ruthenium diboride (P6/mmm, hexagonal) by r²SCAN => bulk modulus B0 299 GPa; vs observed: RuB2 (Pmmn): bulk modulus = 281 GPa (X-ray diffraction under pressure)
actinium nickel silicide AcNi2Si2 (C2/c, monoclinic) by r²SCAN => magnetization M 0.00 μB per atom
Bi4Te3Se3 (R3m, rhombohedral) by AMSET without the carriers' screening of phonons (r²SCAN's bands fitted to HSE06's, with spin-orbit coupling) => fraction of hole scattering due to polar phonons in the pure crystal at 600 K 89 %, AMSET peak σS² along the most favorable axis divided by σS² along the least favorable axis at equal p-type doping and 600 K 2.8, maximum p-type power factor along the best axis at 600 K from AMSET 8.2 μW/(cm K²), AMSET-predicted p-type electrical conductivity at a carrier density of 10¹⁹ cm⁻³ and T = 600 K 51 S/cm, AMSET-calculated mobility at 600 K for a hole concentration of 10¹⁹ cm⁻³ 14 cm2/V·s
Tl6WO12 (R-3) by r²SCAN+rVV10 => magnetization M 0.00 μB per atom
Sr3FeTiO7 (I4mm) by r²SCAN+U => modulus of elasticity in shear 85 GPa, Young's modulus (Y) 214 GPa
Os-Sn compound Os3Sn7 (Im-3m, cubic), (110) surface plane by r²SCAN => work function Φ 4.37 eV
Zr-Cu-Ag compound ZrCu4Ag (F-43m, cubic) by anisotropic Eliashberg theory in r²SCAN => anisotropic Migdal–Eliashberg critical temperature Tc calculated with r²SCAN 1.4 K
gallium chromium oxide GaCrO3 (C2/c, monoclinic) by r²SCAN+U => maximum on-site magnetic moment 2.44 μ_B, volume magnetization μ0M 0.00 T, energy gain of the FM state over the most stable alternative spin configuration -6 meV per magnetic atom
U-Al compound UAl (Pmma, orthorhombic) by r²SCAN => bulk modulus B0 107 GPa
Ag4HfTe4 (I-42m) by r²SCAN => phonon thermal conductivity κph in the direction where it is highest, from the Boltzmann equation with r2SCAN at 300 K 0.90 W/m·K
Au-Pb compound AuPb3 (I-42m, tetragonal) by the Boltzmann equation for a metal (r²SCAN, scaled by Ziman's formula, with PBEsol's spin-orbit correction) => r2SCAN Ziman electron-phonon resistivity at 77 K, SOC-corrected where applicable 44.20 μΩ·cm
lithium aluminum telluride (I-42d, tetragonal) by G0W0 from r²SCAN (with r²SCAN's spin-orbit coupling added) => theoretical direct QP gap (G₀W₀+SOC) 3.52 eV, theoretical Eg,dir − Eg (G0W0+SOC) 0.00 eV
PbZr2C MAX phase by r²SCAN, intrinsic part, bands filled at 300 K => r²SCAN intrinsic SHC for a spin current polarized along its flow direction 150 ħ/e S/cm, intrinsic spin Hall conductivity calculated with r²SCAN -219 ħ/e S/cm
PrRe2Si2 (Imma) by r²SCAN => E_f -0.57 eV/atom
zincblende cadmium sulfide (F-43m, cubic) by r²SCAN+rVV10 => bulk modulus B0 63 GPa; vs observed: CdS (P63mc): bulk modulus = 62 GPa
Sc2AsSe (P63/mmc) by r²SCAN+rVV10 => calculated density 4.96 g cm⁻³, energy above the convex hull of competing phases -11 meV/atom, crystal binding energy relative to isolated atoms 5.34 eV/atom, electronic DOS g(EF) 0.52 per eV per atom
silver cadmium aluminum selenide AgCd2AlSe4 (I-42m, tetragonal) by a model fitted to full electron-phonon transport (PBEsol, on bands fitted to HSE06's, with spin-orbit coupling) => highest direction-averaged hole power factor (PF), modeled by a fit to full matrix elements 6.6 μW/(cm K²)
Ti-Mo compound TiMo7 (P4/mmm, tetragonal) by r²SCAN => E_f -0.09 eV/atom
Sc3GeN2 (C2/m, monoclinic) by r²SCAN => E_f -1.65 eV/atom
Ti2Re (P-3m1), (01-12) surface by r²SCAN => γ_surf 2.48 J m⁻²
La-Hg compound LaHg3 (P6_3/mmc, hexagonal) by r²SCAN => average volume per atom 25.9 Å^3/atom
Mg2Pd2Ga (C2/c), (11-3) surface by r²SCAN => work function Φ 4.12 eV
Bi3AsTe6 (R3m) by r²SCAN with the gap of HSE06, with independent particles => k (film, λ = 193 nm) 1.13, film refractive index at 193 nm 1.17
rubidium tetraselenotungstate (Pnma, orthorhombic) by a photodiode's simulation (drift-diffusion, with HSE06's gap and carriers and r²SCAN+rVV10's spectrum) (remark: for evenly absorbed light, since the calculation absorbs none) => photodiode 3 dB bandwidth 2.04 GHz, saturation photocurrent density 677.1 A/cm²